DFT results

When AuCuBi₂O₂S₂ (P-4m2, No. 115) is calculated with r2SCAN+D3(BJ), the mean atomic volume is 16.7 Å³/atom.

We ran DFT (r2SCAN) on Ti₅Pd₂ (I4/mmm, No. 139) and found that its mean atomic volume is 16.4 Å³/atom.

We ran r2SCAN+D3(BJ) on Mo₂NbSnS₈ (Amm2, No. 38) (-2.4% uniaxial strain along [001]) and found that its mean atomic volume is 19.5 Å³/atom.

When unstrained CeCo3B2 (P6/mmm) is measured, the volume is 11.23 Å³/atom (diffraction). When CeCo₃B₂ (P6/mmm, No. 191) (+3% biaxial strain in the (0001) plane) is calculated with DFT (r2SCAN), the mean atomic volume is 11.1 Å³/atom.

When Mg₃Hg₂SeTe₄ (R3m, No. 160) (-1% biaxial strain in the (0001) plane) is calculated with DFT-PBEsol, the mean atomic volume is 32.1 Å³/atom.

We ran DFT-PBEsol on In₃GaS₄Te₂ (Cm, No. 8) (at 1.5 GPa) and found that its mean atomic volume is 26.8 Å³/atom.

When LaLuAl2O6 (P4/mmm) is calculated with DFT-PBEsol, the mean atomic volume is 10.3 Å³/atom.

When Sc2InO (R-3m) is calculated with DFT-PBEsol, the mean atomic volume is 16.3 Å³/atom.

We ran MACE-MPA-0 (machine-learned potential) on ScGa2N3 (Amm2) and found that its mean atomic volume is 12.0 Å³/atom.

When Ga₂SeTe₂ (R-3m, No. 166) is calculated with r2SCAN+rVV10 (remark: doubtful: it relaxed to a cell whose proportions differ from the given one's by over 8%), the mean atomic volume is 25.5 Å³/atom.

We ran r2SCAN+SOC on Ta₂N (P-31m, No. 162) and found that its mean atomic volume is 13.3 Å³/atom.

We ran DFT-PBEsol on CoAg6Al (P4/mmm) (+1.5% biaxial strain in the (001) plane) and found that its mean atomic volume is 15.8 Å³/atom.

We ran PET-OMat-S (machine-learned potential) on Fe₆GaGe (P-6m2, No. 187) (-3% biaxial strain in the (0001) plane) and found that its mean atomic volume is 11.4 Å³/atom.

Measurements on GeO2 (P42/mnm) find a volume of 9.23 Å³/atom (diffraction). We ran DFT (r2SCAN) on α-PbO2-type GeO₂ and found that its mean atomic volume is 9.1 Å³/atom.

When TaRu₄Ge₃ (I4/mmm, No. 139) is calculated with DFT-PBEsol, the mean atomic volume is 14.0 Å³/atom.

When SrZn5Bi4 (P-3m1) is calculated with DFT (r2SCAN), the mean atomic volume is 26.8 Å³/atom.